DFT results

BaNiSe2 [R-3m], +2% biaxial strain in the (0001) plane by optB88-vdW => maximum local spin moment 1.177 μB
hexagonal Fe2Ni3GeO8 [P63mc] by PBE+U => maximum local spin moment 4.200 μB
MnV2SnO6 [P21/m] by DFT-r2SCAN => maximum local spin moment 4.510 μB
tetragonal Cr4Tl13Sb4 (chromium thallium antimonide) [I-4m2] by DFT-PBE => maximum local spin moment 3.500 μB
orthorhombic SrFe2Nb2O9 (strontium iron niobium oxide) [Aea2] by PBE+U => maximum local spin moment 4.210 μB
hexagonal CsNiCl3 (cesium nickel chloride) [P63/mmc], under uniaxial strain of -1.2% in the [0001] direction by vdW-DF-cx => maximum local spin moment 1.419 μB, strain energy per atom 0.673 meV atom⁻¹, σ_uniaxial (tensile > 0) -0.678 GPa [lab value: unstrained CsNiCl3 (P63/mmc): ordered moment = 1.1 μB (for Ni, neutron diffraction)]
orthorhombic NiGa2O4 (nickel gallium oxide) [Imma] by PBE+U => maximum local spin moment 1.770 μB
tetragonal Gd-Cu-Al compound Gd2CuAl12 [P4/nbm] by PBE+U => maximum local spin moment 6.930 μB
monoclinic ordered MnSe0.5Te0.5 [P2/m], under uniaxial strain of +3% in the [001] direction by DFT-PBEsol => maximum local spin moment 4.268 μB
trigonal Ba2TiVS6 (barium titanium vanadium sulfide) [P-3m1], biaxially strained by +2% in the (0001) plane by DFT-PBEsol => maximum local spin moment 0.194 μB
rhombohedral LaBiFe2O6 (lanthanum bismuth iron oxide) [R3] by DFT-r2SCAN => maximum local spin moment 3.926 μB
rhombohedral GdKSeTe [R3m], biaxially strained by +1.5% in the (0001) plane by DFT-PBE => maximum local spin moment 6.761 μB, strain energy per atom 2.751 meV atom⁻¹, avg. in-plane stress (+ = tension) 0.922 GPa
monoclinic Co2Te3O8 [C2/c] by DFT-r2SCAN => maximum local spin moment 2.680 μB
tetragonal HfZr2VO8 (hafnium zirconium vanadium oxide) [P-4m2] by DFT-PBEsol => maximum local spin moment 1.052 μB
Sr3V4In [I4/mcm] by DFT-PBE => maximum local spin moment 0.000 μB
orthorhombic Pd-Ni-Cd compound Pd2NiCd [Pmm2], (010)-layered antiferromagnetic order by DFT-PBE => maximum local spin moment 0.128 μB